CdF2, two-dimensional crystal
functional: PBEsol
calculated direct gap E_g,dir: 3.821 eV

NiSi (Pmmn, No. 59)
functional: MACE-MPA-0 (machine-learned potential)
remark: doubtful: it relaxed to a cell whose proportions differ from the given one's by over 8%
bulk modulus: 182 GPa
experiment: bulk modulus 162 GPa (powder, 300 K, diamond anvil cell XRD to 44 GPa)